1. PbCd3Se4 (Pm-3m), on the lattice of Cd3PbS4: PET-MAD-S 1.6 (machine-learned potential) longitudinal sound velocity vl (polycrystalline) 4.177 km/s, S-wave velocity of the polycrystalline material 2.018 km/s, Debye temperature (elastic) 241.6 K
2. AlGa (R-3m): DFT (r2SCAN) density of states N(E) averaged over approximately EF ± 0.2 eV 0.381 states/eV per atom, mean carrier speed at the Fermi energy 14.88 10⁵ m/s, ΔE (vs. Amm2 phase) -16.35 meV atom⁻¹
3. Ni2Sc2Ge3 (Cmcm): DFT (r2SCAN) lattice constant a 3.935 Å, b 17.03 Å, unit-cell edge length c 6.564 Å, density 6.421 g/cm^3, average nearest-neighbour interatomic distance 2.480 Å
4. AgZrGe (P4/nmm), on the lattice of ZrCuGe: DFT-PBEsol density of states N(E) averaged over approximately EF ± 0.2 eV 0.377 states/eV per atom
5. B2 RuV (Pm-3m): hybrid DFT (HSE06) cell volume per atom 13.1 Å3/atom; vs experimental value: volume = 13.37 Å³/atom (diffraction)
6. NiCu2 (Cmcm): BLYP calculated band gap Eg 0.00 eV
7. RuTa5 (Cmmm), +1.5% shear strain between [010] and [100]: HISS+SOC density of states N(E) averaged over approximately EF ± 0.2 eV 0.613 states/eV per atom, ΔE vs. the undeformed cell 0.798 meV atom⁻¹, shearing stress (τ) 0.993 GPa
8. MnGe7SeTe7 (Cm): DFT-PBEsol largest local spin magnetic moment μ_spin 4.062 Bohr magnetons
9. U2SbN2 (P-3m1): SevenNet-0 (machine-learned potential) ΔHf -1.26 eV per atom
10. Sn2Pb5Te7 (Immm): DFT-PBEsol (remark: doubtful) conduction-band effective mass 0.11 mₑ
11. ZnCa3O (Pm-3m), -1% biaxial strain in the (110) plane: AM05 density of states N(E) averaged over approximately EF ± 0.2 eV 0.664 states/eV per atom, ΔE vs. the undeformed cell 1.582 meV atom⁻¹, average in-plane stress (tensile positive) -1.218 GPa
12. AuAg2RbS2 (C2/c): hybrid DFT (HSE06) density 5.031 g/cm^3, average nearest-neighbour interatomic distance 2.572 Å, lattice constant a 10.27 Å, b 6.046 Å, unit-cell edge length c 11.96 Å, angle between the a and c axes of the conventional cell 90.56 degrees
13. In8CuCoNi2 (P422): rVV10 (remark: doubtful: it includes the strain energy of another functional's geometry) ΔHf 0.01 eV per atom
14. 2H-ZnS: rVV10 ΔE (vs. P3m1 phase) 3.68 meV atom⁻¹
15. Al6As5Sb (Pm): DFT (r2SCAN) density 3.810 g/cm^3, average nearest-neighbour interatomic distance 2.471 Å, lattice constant a 7.057 Å, b 4.074 Å, unit-cell edge length c 9.980 Å, angle between the a and c axes of the conventional cell 90.02 degrees
16. In3Al2Sb3As2 (Cm): DFT (r2SCAN) calculated band gap Eg 0.50 eV
17. PdNiLa4N4 (Cmmm), +2.4% biaxial strain in the (001) plane: GAM calculated band gap Eg 0.00 eV
18. Zn3Cd4MgTe8 (P3m1): PET-MAD-S 1.6 (machine-learned potential) ΔHf -0.63 eV per atom
19. Pb2Sn2MgS5 (R3m): PET-OMAD-S (machine-learned potential) cell volume per atom 23.2 Å3/atom
20. C11H12FIN4O3 (P1), at 0.5 GPa: r²SCAN+rVV10 calculated band gap Eg 3.08 eV
21. Cd2GaFe3 (P4/mmm): DFT-PBEsol K0 128 GPa
22. NbCsRb2O4 (Ama2): revPBE0 (remark: doubtful: it includes the strain energy of another functional's geometry) energy relative to the I-42m ordering 17.42 meV atom⁻¹
23. ZrTi2PdNi3P4 (Pm), +3% biaxial strain in the (001) plane, other dimensions held: DFT (r2SCAN) (remark: doubtful) ΔE vs. the undeformed cell 25.89 meV atom⁻¹
24. RhCa2 (I4/mmm): DFT-PBEsol ΔHf -0.26 eV per atom
25. stishovite (SiO2): SevenNet-0 (machine-learned potential) ΔE (vs. Fd-3m phase) 187.7 meV atom⁻¹
26. ZrFe2Ge2 (I4/mmm): PET-OMat-S (machine-learned potential) K0 154 GPa
27. SnGeSe2 (Pmn21), +0.5% uniaxial strain along [100]: r²SCAN+rVV10 cell volume per atom 25.5 Å3/atom
28. TiZrHf6N2 (I4/mmm): PET-OMat-S (machine-learned potential) cell volume per atom 18.0 Å3/atom
29. Bi2Te3-type In2Te3: LDA (VWN) density of states N(E) averaged over approximately EF ± 0.2 eV 0.322 states/eV per atom
30. Ta2Se (P4/nmm), -3% biaxial strain in the (001) plane, other dimensions held: vdW-DF density of states N(E) averaged over approximately EF ± 0.2 eV 0.668 states/eV per atom
31. Pb6SiO8 (F-43m): SevenNet-0 (machine-learned potential) K0 24 GPa
32. Cd2Co (Fddd): DFT-PBEsol density 9.194 g/cm^3, average nearest-neighbour interatomic distance 2.625 Å, lattice constant a 5.177 Å, b 8.823 Å, unit-cell edge length c 17.95 Å, average distance from the Cd site to its 4 nearest neighbors 2.678 Å